DFT results

r²SCAN+rVV10 run on RbPtP (P6_3/mmc, No. 194) finished: mean atomic volume = 25.0 Å³ per atom
r²SCAN+U run on MnOF (Pmn2_1, No. 31) finished: E_f = -2.32 eV per atom
HSE run on Cs3Sb3O8 (P-3m1, No. 164) finished: calculated energy gap = 2.00 eV
HSE run on KNbSe3 (Pna2_1, No. 33) finished: calculated energy gap = 0.10 eV
HSE run on bismuth telluroiodide (Pnma, No. 62) finished: calculated smallest valence-to-conduction band separation at the same k-point = 1.78 eV; vs measured: BiTeI (P-3m1): band gap 0.38 eV
r²SCAN+rVV10 run on KAgCoTe2 (Cccm) finished: E_f = -0.44 eV per atom
r²SCAN run on ordered Ta1.5Nb1.5Au (R32, No. 155) finished: E_f = -0.09 eV per atom
PBEsol+U+V (U and V by linear response) run on CsNiO2 (C2/c, No. 15), element: Ni finished: largest atomic magnetic moment from PBEsol+U+V = 0.90 μ_B
r²SCAN run on HgBF4 (P-6m2, No. 187) finished: volumetric mass density = 4.77 g/cm³, cohesive energy = 4.17 eV per atom
GGA-PBE run on Cs2Hg3Te4 (Ibam) finished: mean atomic volume = 41.1 Å³ per atom
HSEsol run on PbAs2O6 (P-31m) finished: calculated energy gap = 4.05 eV
HSEsol run on TlAlSe3 (Cc, No. 9) finished: calculated smallest valence-to-conduction band separation at the same k-point = 2.45 eV, volumetric mass density = 5.62 g/cm³, decomposition energy (negative if stable) = 36 meV/atom
r²SCAN+rVV10 run on K2F5 (C2/m, No. 12) finished: magnetic moment = 0.14 μ_B/atom
r²SCAN run on GdAuAl4Ge2 (R-3m, No. 166) (remark: the magnetic order is undecided) finished: highest magnetic moment on any atom = 7.07 μ_B, saturation magnetisation μ_0M_s = 0.52 T, unsigned degree of spin polarisation at EF = 6 %, energetic preference for ferromagnetism over the lowest-lying alternative ordering = 1 meV per magnetic atom
r²SCAN run on Ca3Ti2O7 (I4/mmm, No. 139) finished: E_f = -3.37 eV per atom; vs measured: Ca3Ti2O7 (Cmc21): formation enthalpy -3950.5 kJ/mol (298 K)
r²SCAN run on V2PtC (P63/mmc) finished: mean atomic volume = 11.7 Å³ per atom
r²SCAN run on Pa2As3 (P4/nmm, No. 129) finished: magnetic moment = 0.00 μ_B/atom
RPBE against the same mixture run on vanadium monoxide (Pmmn, No. 59), compare: mixture finished: RPBE formation energy with respect to the mixture of competing phases = 196 meV/atom
r²SCAN+rVV10 run on BeGaReO6 (P2_1, No. 4) finished: G-modulus = 21.4 GPa, tensile modulus = 52.6 GPa
r²SCAN+rVV10 run on Ge5As2Te (C2/m, No. 12) finished: volumetric mass density = 5.28 g/cm³, decomposition energy (negative if stable) = 36 meV/atom, cohesive energy = 3.63 eV per atom
r²SCAN+U run on Cs3Zn2CoF9 (R-3m, No. 166) (remark: the magnetic order is undecided) finished: magnetic moment = 0.20 μ_B/atom
r²SCAN run on Li5Mn2AgP4 (I-4, No. 82) finished: highest magnetic moment on any atom = 3.78 μ_B, saturation magnetisation μ_0M_s = 0.48 T, unsigned degree of spin polarisation at EF = 100 %, energetic preference for ferromagnetism over the lowest-lying alternative ordering = 80 meV per magnetic atom
GGA-PBE run on antimony trioxide (Pnn2, No. 34) finished: magnetic moment = 0.00 μ_B/atom
r²SCAN run on CaGaAl (P-6m2, No. 187) finished: E_f = -0.44 eV per atom
r²SCAN+U run on Co7O8 (Fm-3m) finished: E_f = -1.19 eV per atom
r²SCAN run on BN (P-6m2) finished: mean atomic volume = 20.8 Å³ per atom; vs measured: BN (F-43m): volume 5.91 Å³/atom (diffraction)
evGW0 run on B2 rubidium chloride finished: calculated energy gap = 8.65 eV; vs measured: RbCl (Fm-3m): band gap 8.3 eV
r²SCAN run on ScCrFeSi2 (P4_2/mmc, No. 131) finished: magnetic moment = 0.80 μ_B/atom
r²SCANh run on cadmium disulfate (C2, No. 5) finished: E_f = -1.42 eV per atom
GGA-PBE run on TiMoC2 (R-3m, No. 166) finished: calculated energy gap = 0.00 eV
r²SCAN run on NaGe2N3 (Imm2) finished: calculated energy gap = 1.60 eV
r²SCAN run on LuFe2Co3 (P6/mmm, No. 191) finished: volumetric mass density = 9.30 g/cm³, decomposition energy (negative if stable) = 48 meV/atom, cohesive energy = 4.81 eV per atom, electronic density of states at the Fermi level N(EF) = 0.48 per eV per atom